First-principles data

formula	symmetry	functional	remark	result	measured
LaRhSi	P4/nmm	hybrid DFT (HSE06)	doubtful: it relaxed to a cell whose proportions differ from the given one's by over 8%	shear modulus (Hill average) 48.78 GPa; Young's modulus (Hill average) 115.5 GPa; elastic constant C11 187.4 GPa; elastic constant C12 68.34 GPa; elastic constant C13 31.92 GPa; elastic constant C33 47.64 GPa	-
Na2RaSnSe4	I-42m	DFT (PBEsol)	-	shear modulus (Hill average) 7.90 GPa; Young's modulus (Hill average) 21.63 GPa; elastic constant C11 54.61 GPa; elastic constant C12 19.91 GPa; elastic constant C13 16.02 GPa; elastic constant C33 39.51 GPa	-
TiGe2O6	P-31m	DFT (LDA)	-	shear modulus (Hill average) 142.7 GPa; Young's modulus (Hill average) 359.1 GPa; elastic constant C11 449.5 GPa; elastic constant C12 181.3 GPa; elastic constant C13 165.6 GPa	-
orthorhombic NbTiCN	Pmma, No. 51	PET-OMat-S (machine-learned potential)	-	shear modulus (Hill average) 121.2 GPa; Young's modulus (Hill average) 314.7 GPa; Poisson's ratio (Hill average) 0.298; longitudinal speed of sound in a polycrystal 8.026 km/s; transverse speed of sound in a polycrystal 4.304 km/s; elastic Debye temperature 651.8 K	NbTiCN (alloy, Fm-3m): Young's modulus 460 GPa (sound velocity), Poisson's ratio 0.22 (sound velocity)
K4SiCN4	C2/m	hybrid DFT (HSE06)	-	shear modulus (Hill average) 9.81 GPa; Young's modulus (Hill average) 26.19 GPa; highest zone-centre vibration of the computed cell 1987 cm⁻¹; Poisson's ratio (Hill average) 0.335; longitudinal speed of sound in a polycrystal 4.393 km/s; transverse speed of sound in a polycrystal 2.186 km/s	-
cubic Cr₄HfTi	F4̄3m, No. 216	MACE-MPA-0 (machine-learned potential)	-	shear modulus (Hill average) 45.48 GPa; Young's modulus (Hill average) 125.5 GPa; elastic constant C11 209.4 GPa; elastic constant C12 155.3 GPa; elastic constant C44 64.44 GPa; Poisson's ratio (Hill average) 0.379	-
hexagonal TaYN₂	P6₃/mmc, No. 194	MACE-MPA-0 (machine-learned potential)	-	shear modulus (Hill average) 153.5 GPa; Young's modulus (Hill average) 386.6 GPa; elastic constant C11 496.1 GPa; elastic constant C12 187.6 GPa; elastic constant C13 147.5 GPa; elastic constant C33 457.6 GPa	-
tetragonal AlIn₄P₅	I4̄m2, No. 119	PET-OMat-S (machine-learned potential)	-	shear modulus (Hill average) 33.99 GPa; Young's modulus (Hill average) 86.33 GPa; elastic constant C11 114.6 GPa; elastic constant C12 25.59 GPa; elastic constant C13 47.68 GPa; elastic constant C33 91.97 GPa	-